Simulation summary

At the rMS-RPBEl level, TaWN2 (space group Pmn21) shows a volume of 12 Å³/atom.
According to MS1, Pd$_{2}$TiZrSi$_{2}$ (space group #115) has a volume of 18 Å³/atom.
At the r2SCAN+rVV10 level, Cu$_{3}$Ni$_{2}$Mg (space group #191) shows a volume of 13 Å³/atom.
At the r2SCAN level, TaWPt6 (space group P-6m2) shows a volume of 15 Å³/atom.
At the HSE06 level, stannite ZnCu$_{2}$GeS$_{4}$ (space group #121) ((001) plane strained biaxially by -1.5%) shows a volume of 19 Å³/atom.
According to PET-OMAD-S+D3(BJ) (machine-learned potential), gamma-InSe (space group R3m) has a volume of 27 Å³/atom.
At the PET-OMAD-S (machine-learned potential) level, In$_{2}$SbAsS$_{6}$ (space group #31) shows a volume of 23 Å³/atom.
According to r2SCAN, Al3Rh3NiPd2Zn3 (space group Imm2) has a volume of 13 Å³/atom.
At the HSE06 level, SrSiO3 (space group Pm-3m) shows a volume of 10 Å³/atom. When SrSiO3 (C2/c) is measured, the volume is 14.92 Å³/atom (293 K, diffraction).
According to PBEsol, Nb2CuCS2 (space group P3m1) (at 10 GPa) has a volume of 14 Å³/atom.
At the HSE06 level, TiVTa2C4 (space group P2/m) shows a volume of 10 Å³/atom.
According to SCAN+rVV10, V$_{2}$CdMgO$_{7}$ (space group #5) has a volume of 13 Å³/atom.